DFT results

crystal; space group; system; functional; remark; result; expt.
Mn₂CoGe; F4̄3m; uniaxial strain ε = +0.75% along [001]; r²SCAN; -; total magnetic moment per atom 2.23 μ_B/atom; unstrained Mn2CoGe (F-43m): saturation moment per atom = 0.7475 μB (polycrystal, 5 K, SQUID)
cadmium selenide; Fm3̄m; -; HSE06; -; calculated smallest valence-to-conduction band gap at the same k-point 1.791 eV; CdSe (hexagonal, P63mc): band gap = 1.8 eV
TaNbAs4; Cm; +3% uniaxial strain along [001]; GAM; -; "strain-induced change in total energy 9.885 meV per atom; uniaxial stress (+ tensile, − compressive) 6.077 GPa"; -
Fe₂Co₃Sn; P3̄m1; -; optB88-vdW; -; total magnetic moment per atom 1.66 μ_B/atom; -
Nb₂CrMn; Fm3̄m; -; r²SCAN; without LO-TO splitting; top zone-centre optical mode 269 cm^-1; -
FeGa₂Te₄; P4̄2m; under uniaxial strain of -3.6% in the [001] direction, other dimensions fixed; WC; not the ground state; total magnetic moment per atom 0.56 μ_B/atom; -
Cu₂CdSiS₂Te₂; C2; under uniaxial strain of +2% in the [001] direction, other dimensions fixed; BEEF-vdW; -; "strain-induced change in total energy 2.022 meV per atom; uniaxial stress (+ tensile, − compressive) 1.407 GPa"; -
ZrIrRhIn; I4̄m2; -; rSCAN; -; volume per atom 17.0 Å³ per atom; -
BiInS3; P21/m; +1.6% biaxial strain in the (010) plane; MGGAC; -; calculated smallest valence-to-conduction band gap at the same k-point 2.354 eV; BiInS3 (Pnma): band gap = 1.3 eV (film, 500 nm, optical absorption)
Cs₃RbH₄Se₄; P1; -; MACE-MPA-0 (machine-learned potential); doubtful: it relaxed to a cell whose proportions differ from the given one's by over 8%; ΔE_f -0.75 eV/atom; -
Ag₂CuSiSSe₃; Cm; -; r²SCAN; -; ⟨d_NN⟩ (Cu site, 4-fold coordination) 2.385 Å; -
CuAuSn; I4/mmm; +1% biaxial strain parallel to (001); PBEsol; -; volume per atom 17.9 Å³ per atom; -
La2CuAu; Amm2; -; PBEsol; doubtful; EPC constant λ 0.670; -
YScAlN3; P3m1; -0.8% uniaxial strain along [1-100]; N12; -; "strain-induced change in total energy 0.672 meV per atom; uniaxial stress (+ tensile, − compressive) -2.348 GPa"; -
CsKAuSb; P21/m; at 2 GPa; r²SCAN; doubtful; "mean electronic dielectric constant ε_∞ 6.923; static refractive index n(0) averaged over directions 2.631"; -
HgBr3; C2; -; HSE12; doubtful: it relaxed to a cell whose proportions differ from the given one's by over 8%; calculated band-gap energy 3.57 eV; -
MgZn₂SSe₂; I4̄m2; +1% biaxial strain parallel to (100); HSE06; -; calculated band-gap energy 2.93 eV; -
zinc-blende indium bismuthide; -; -; WC; -; DOS near E_F (about ±0.4 eV) 0.141 states/eV per atom; -
wurtzite BeO; P63mc; +5.4% shear strain between [11-20] and [0001]; DD-RSH-CAM; -; calculated smallest valence-to-conduction band gap at the same k-point 11.53 eV; unstrained BeO (wurtzite, P63mc): band gap = 10.5 eV (approximate value)
Au₂SbAsS₄; P1; -; r²SCAN; -; conduction-band effective mass 0.42 m0; -
Ti₂InAl; I4̄m2; -; mBEEF; -; ΔE_f -0.29 eV/atom; -
Sc₄InAl₃N₈; R3m; -; PET-MAD-S 1.6 (machine-learned potential); -; bulk elastic modulus 222 GPa; -
Nb2AuC; R-3m; +1.5% biaxial strain in the (10-10) plane; AM05; -; "DOS near E_F (about ±0.2 eV) 0.503 states/eV per atom; ⟨v_F⟩ 4.670 10⁵ m/s"; -
trirutile-type magnesium tantalate; -; uniaxial strain ε = +1.6% along [110]; r²SCAN; -; lowest optical-branch frequency at the BZ center (negative for an imaginary mode) -30.10 cm^-1; -